At the DFT-r2SCAN level, BaPdPO6 in P312, trigonal shows a unit-cell parameter a of 4.933 Å, a c lattice constant of 5.773 Å, a density ρ of 5.060 g/cm³ and an average distance from each atom to its closest neighbor of 1.840 Å. At the DFT-r2SCAN level, the Pd-Cu compound Pd2Cu13 in P-1, triclinic shows a unit-cell parameter a of 5.720 Å, a b lattice parameter of 5.769 Å, a c lattice constant of 6.292 Å, a density ρ of 9.622 g/cm³ and an average distance from each atom to its closest neighbor of 2.514 Å. According to DFT-r2SCAN, KC2N2I in C2/m, monoclinic (uniaxially strained by +1% along [010]) has a unit-cell parameter a of 7.350 Å, a b lattice parameter of 4.574 Å, a c lattice constant of 8.984 Å, a density ρ of 2.402 g/cm³, an average distance from each atom to its closest neighbor of 1.632 Å and a shortest center-to-vertex distance in the K coordination polyhedron of 2.844 Å. According to HSE06+D3, C7H8S in P21, monoclinic (under 2 GPa pressure) has a unit-cell parameter a of 5.345 Å, a b lattice parameter of 4.726 Å, a c lattice constant of 11.67 Å, a density ρ of 1.409 g/cm³, an average distance from each atom to its closest neighbor of 1.135 Å and a shortest center-to-vertex distance in the H coordination polyhedron of 1.078 Å. According to r2SCAN+D3(BJ), In3Ga5Se5S3 in P3m1 (-0.75% biaxial strain in the (0001) plane) has a unit-cell parameter a of 3.762 Å, a c lattice constant of 32.46 Å, a density ρ of 4.943 g/cm³, an average distance from each atom to its closest neighbor of 2.470 Å, a shortest center-to-vertex distance in the In coordination polyhedron of 2.497 Å and a distance from indium to the furthest atom in its first coordination sphere of 2.785 Å. At the DFT-PBEsol level, Sc4SeTe2 in R-3m, rhombohedral (+1% biaxial strain parallel to (11-20)) shows a unit-cell parameter a of 3.844 Å, a c lattice constant of 39.40 Å, a density ρ of 5.123 g/cm³, an average distance from each atom to its closest neighbor of 2.816 Å, a shortest center-to-vertex distance in the Se coordination polyhedron of 2.683 Å and a distance from selenium to the furthest atom in its first coordination sphere of 2.699 Å. According to DFT-HSE06, francium nickel fluoride (Fr2NiF6) in Fm-3m, cubic has a unit-cell parameter a of 9.185 Å, a density ρ of 5.304 g/cm³ and an average distance from each atom to its closest neighbor of 2.114 Å. According to r2SCAN+rVV10, CSe2 in Pbcn, orthorhombic has a unit-cell parameter a of 6.072 Å, a b lattice parameter of 7.937 Å, a c lattice constant of 7.233 Å, a density ρ of 3.238 g/cm³, an average distance from each atom to its closest neighbor of 1.692 Å and a closest interatomic contact involving carbon of 1.692 Å. At the DFT-PBEsol level, the Ru-Co-Ni-Al compound Ru2CoNi2Al3 in R3m, rhombohedral (uniaxially strained by +3% along [1-100]) shows a unit-cell parameter a of 4.172 Å, a c lattice constant of 20.07 Å, a density ρ of 7.749 g/cm³, an average distance from each atom to its closest neighbor of 2.486 Å, a shortest center-to-vertex distance in the Ru coordination polyhedron of 2.456 Å and a distance from ruthenium to the furthest atom in its first coordination sphere of 2.975 Å. According to DFT-r2SCAN, Si5C in Fmmm has a unit-cell parameter a of 3.686 Å, a b lattice parameter of 8.897 Å, a c lattice constant of 26.37 Å, a density ρ of 2.342 g/cm³ and an average distance from each atom to its closest neighbor of 2.102 Å. At the DFT-PBEsol level, the Fe-Co-Pd-Ni compound Fe4Co2PdNi in Amm2, orthorhombic shows a unit-cell parameter a of 4.121 Å, a b lattice parameter of 5.278 Å, a c lattice constant of 8.501 Å, a density ρ of 9.095 g/cm³ and an average distance from each atom to its closest neighbor of 2.460 Å. According to DFT-r2SCAN, W3Mo4 in Fmm2 has a unit-cell parameter a of 3.162 Å, a b lattice parameter of 4.477 Å, a c lattice constant of 31.29 Å, a density ρ of 14.03 g/cm³, an average distance from each atom to its closest neighbor of 2.735 Å and a shortest center-to-vertex distance in the Mo coordination polyhedron of 2.728 Å. According to DFT-r2SCAN, the Cu-Ag compound CuAg5 in Cmmm, orthorhombic (-1.5% biaxial strain parallel to (001)) has a unit-cell parameter a of 3.966 Å, a b lattice parameter of 11.87 Å, a c lattice constant of 4.141 Å, a density ρ of 10.27 g/cm³, an average distance from each atom to its closest neighbor of 2.768 Å and a shortest center-to-vertex distance in the Cu coordination polyhedron of 2.759 Å. According to DFT-r2SCAN, TaNb3Co4P4 in Pm (at 9 GPa) has a unit-cell parameter a of 6.032 Å, a b lattice parameter of 3.538 Å, a c lattice constant of 6.832 Å, a density ρ of 9.331 g/cm³, an average distance from each atom to its closest neighbor of 2.314 Å and a shortest center-to-vertex distance in the Ta coordination polyhedron of 2.528 Å. At the r2SCAN+rVV10 level, Ag2WBr6 in R-3 (+1.5% biaxial strain in the (0001) plane) shows a unit-cell parameter a of 7.009 Å, a c lattice constant of 17.28 Å, a density ρ of 5.956 g/cm³, an average distance from each atom to its closest neighbor of 2.584 Å, a shortest center-to-vertex distance in the Br coordination polyhedron of 2.523 Å and a distance from bromine to the furthest atom in its first coordination sphere of 2.987 Å. According to r2SCAN+D3(BJ), C18H10S4 in P-1 (at 8 GPa) has a unit-cell parameter a of 6.310 Å, a b lattice parameter of 6.767 Å, a c lattice constant of 7.677 Å, a density ρ of 2.024 g/cm³, an average distance from each atom to its closest neighbor of 1.232 Å and a shortest center-to-vertex distance in the S coordination polyhedron of 1.638 Å. According to DFT-PBEsol, cerium iridium germanide (Ce2IrGe) in P21/m, monoclinic has a unit-cell parameter a of 5.815 Å, a b lattice parameter of 4.056 Å, a c lattice constant of 8.107 Å, a density ρ of 10.03 g/cm³, an average distance from each atom to its closest neighbor of 2.784 Å and a β angle of the conventional unit cell of 109.3 deg. At the r2SCAN+D3(BJ) level, tin tungsten oxide (SnW2O8) in P-3m1, trigonal shows a unit-cell parameter a of 5.826 Å, a c lattice constant of 5.828 Å, a density ρ of 5.956 g/cm³ and an average distance from each atom to its closest neighbor of 1.795 Å. According to DFT-r2SCAN, Ir4Pd5 in I4/mmm has a unit-cell parameter a of 9.948 Å, a c lattice constant of 2.711 Å, a density ρ of 16.10 g/cm³ and an average distance from each atom to its closest neighbor of 2.672 Å. According to DFT-HSE06, Rb2MgIBr3 in Immm, orthorhombic (under 4.5 GPa pressure) has a unit-cell parameter a of 5.055 Å, a b lattice parameter of 5.397 Å, a c lattice constant of 16.35 Å, a density ρ of 4.183 g/cm³, an average distance from each atom to its closest neighbor of 2.760 Å and a shortest center-to-vertex distance in the I coordination polyhedron of 2.699 Å. According to DFT-r2SCAN, the Zr-Ru-Fe-Sn compound ZrRuFeSn in F-43m, cubic has a unit-cell parameter a of 6.333 Å, a density ρ of 9.591 g/cm³ and an average distance from each atom to its closest neighbor of 2.742 Å. According to DFT-PBEsol, the Cr-Pd-Zn compound CrPd6Zn in P4/mmm, tetragonal (parallel magnetic moments) has a unit-cell parameter a of 3.835 Å, a c lattice constant of 7.672 Å, a density ρ of 11.12 g/cm³ and an average distance from each atom to its closest neighbor of 2.695 Å. According to DFT-PBEsol, sodium aluminum germanide (Na4Al3Ge) in Pmm2, orthorhombic (remark: doubtful: a label or description may not fit the structure that was computed) has a unit-cell parameter a of 3.182 Å and a b lattice parameter of 4.564 Å. At the DFT-r2SCAN level, the Ba-Cu-Zn compound BaCuZn2 in Cmcm, orthorhombic (+2% biaxial strain parallel to (100)) shows a unit-cell parameter a of 4.064 Å, a b lattice parameter of 11.99 Å, a c lattice constant of 7.656 Å, a density ρ of 5.904 g/cm³, an average distance from each atom to its closest neighbor of 2.697 Å and a shortest center-to-vertex distance in the Ba coordination polyhedron of 3.232 Å. According to DFT-r2SCAN, silver indium sulfide (AgInS2) in Pmn21, orthorhombic has a unit-cell parameter a of 4.140 Å, a b lattice parameter of 8.315 Å, a c lattice constant of 5.794 Å, a density ρ of 4.775 g/cm³ and an average distance from each atom to its closest neighbor of 2.448 Å. In experiments on AgInS2 (chalcopyrite, I-42d), the density is 5 g/cm³ (low-temperature form). At the DFT-r2SCAN level, HfAlGe in Cmcm (-1.5% biaxial strain in the (001) plane) shows a unit-cell parameter a of 3.784 Å, a b lattice parameter of 14.23 Å, a c lattice constant of 3.876 Å, a density ρ of 8.851 g/cm³, an average distance from each atom to its closest neighbor of 2.717 Å and a shortest center-to-vertex distance in the Hf coordination polyhedron of 2.721 Å. At the r2SCAN+rVV10 level, In4Al2N3Sb3 in P3m1, trigonal shows a unit-cell parameter a of 3.292 Å, a c lattice constant of 26.26 Å, a density ρ of 6.203 g/cm³, an average distance from each atom to its closest neighbor of 2.318 Å, a shortest center-to-vertex distance in the In coordination polyhedron of 2.090 Å and a distance from indium to the furthest atom in its first coordination sphere of 2.257 Å. At the DFT-r2SCAN level, the Cr-Pt compound CrPt7 in Fm-3m, cubic shows a unit-cell parameter a of 7.857 Å, a density ρ of 19.41 g/cm³ and an average distance from each atom to its closest neighbor of 2.778 Å. At the HSE06+D3 level, C4H5IN2O in P-1 (-1.5% biaxial strain in the (010) plane) shows a unit-cell parameter a of 6.167 Å, a b lattice parameter of 7.375 Å, a c lattice constant of 7.633 Å, a density ρ of 2.376 g/cm³, an average distance from each atom to its closest neighbor of 1.239 Å and a shortest center-to-vertex distance in the O coordination polyhedron of 1.341 Å. In the lab, C4H5IN2O (P-1) shows a = 6.526, b = 7.349, c = 7.64 Å (single crystal, 293 K, single-crystal diffraction, on the paper's own axes). At the DFT-r2SCAN level, tantalum nickel arsenide (Ta2NiAs) in P21/m, monoclinic shows a unit-cell parameter a of 5.120 Å, a b lattice parameter of 3.580 Å, a c lattice constant of 7.051 Å, a density ρ of 13.54 g/cm³, an average distance from each atom to its closest neighbor of 2.435 Å and a β angle of the conventional unit cell of 109.9 deg. According to DFT-r2SCAN, the Sc-Ru-Ni-Ga compound Sc4Ru2NiGa in R-3m, rhombohedral has a unit-cell parameter a of 4.553 Å, a c lattice constant of 22.36 Å, a density ρ of 6.335 g/cm³ and an average distance from each atom to its closest neighbor of 2.743 Å. At the DFT-PBEsol level, gadolinium cobalt aluminum silicide (Gd2CoAl4Si2) in I4/mmm, tetragonal shows a unit-cell parameter a of 4.069 Å, a c lattice constant of 19.32 Å, a density ρ of 5.582 g/cm³, an average distance from each atom to its closest neighbor of 2.592 Å, a shortest center-to-vertex distance in the Al coordination polyhedron of 2.408 Å and a distance from aluminum to the furthest atom in its first coordination sphere of 3.067 Å. In experiments on it, a = 4.11, c = 19.415 Å (295 K, powder X-ray diffraction).